LiBr (lithium bromide) (space group P63/mmc, No. 194), (10-10) plane strained biaxially by -1%; GGA-PBE; cell volume per atom: 20.5 Å^3/atom [experimental value: unstrained LiBr (Fm-3m): volume 20.81 Å³/atom (diffraction)]
NiRu (space group P4/mmm, No. 123); GGA-PBE; cell volume per atom: 12.5 Å^3/atom
Cs (space group Im-3m), +1.5% biaxial strain in the (111) plane; GGA-PBEsol; cell volume per atom: 110.0 Å^3/atom [experimental value: unstrained Cs (Im-3m): volume 111.66 Å³/atom (78 K, diffraction)]
Au8TeS3Se4 (space group P3m1); LDA; cell volume per atom: 23.5 Å^3/atom